Simulation summary

DFT-PBEsol predicts that FePd2Pt [Pmmm] (+0.8% uniaxial strain along [010]) has a volume of 14.1 Å³ per atom.
DFT (LDA) gives AlB₂P₃ [Cmcm] a volume of 16.2 Å³ per atom.
DFT-PBEsol predicts that half-Heusler LuNiSb has a volume of 19.6 Å³ per atom. Measurements on it find a volume of 20.04 Å³/atom (diffraction).
DFT-PBEsol predicts that SiO2 [Fddd] has a volume of 13.8 Å³ per atom. When SiO2 (P3221) is measured, the volume is 12.57 Å³/atom (diffraction).
DFT-PBE predicts that ordered In₀.₅Al₀.₅Sb₀.₅As₀.₅ [R3m] has a volume of 29.7 Å³ per atom.
PBE+D3(BJ) predicts that ordered Ga₀.₅Al₀.₅Se₀.₇₅S₀.₂₅ [P3m1] (at 1.5 GPa) has a volume of 22.7 Å³ per atom.
DFT-PBEsol gives HgAlO₂ [R3̄m] a volume of 11.6 Å³ per atom.
PBE+D3(BJ) gives Al4Se3S [P3m1] (remark: doubtful) a volume of 23.7 Å³ per atom.